Measurements on unstrained NbP (I41md) find a band gap of 0 eV (a metal, no gap). With DFT (PBE), we obtain for tetragonal NbP (No. 109) (+0.75% biaxial strain in the (100) plane) a theoretical electronic band gap of 0.0 eV.

With PET-OMAD-S (machine-learned potential), we obtain for trigonal BiScPI (No. 156) (remark: doubtful: it includes the strain energy of another functional's geometry) a formation enthalpy of -0.3 eV/atom.

Calculations on tetragonal Al2PAs (No. 115) with GFN1-xTB (tight binding) yield an average volume per atom of 21 A^3/atom.

With optB88-vdW, we obtain for orthorhombic SnGeSeTe (No. 31) (-1% uniaxial strain along [001]) an average volume per atom of 30 A^3/atom.

In the lab, WC (P-6m2) shows a volume of 10.38 Å³/atom (diffraction). Calculations on hexagonal WC (No. 186) with DFT (r2SCAN) yield an average volume per atom of 13 A^3/atom.

With hybrid DFT (HSE06), we obtain for a sheet of SnGeBi4Se8 (-1.2% biaxial strain in its plane) (remark: doubtful) an electron affinity (EA) of 5.5 eV.

Calculations on orthorhombic RhAl7 (No. 47) with MACE-MPA-0 (machine-learned potential) yield a B_0 of 101 GPa.

When unstrained Tl3AsSe3 (R3m) is measured, the refractive index is 3.15 (single crystal, at 3390 nm, light polarised perpendicular to [100]). Calculations on rhombohedral Tl3AsSe3 (No. 160) (+2% biaxial strain in the (10-10) plane, other dimensions held) with DFT (PBE) (remark: doubtful) yield a ⟨ε_∞⟩ of 9.523 and a n_∞ (orientational average) of 3.086.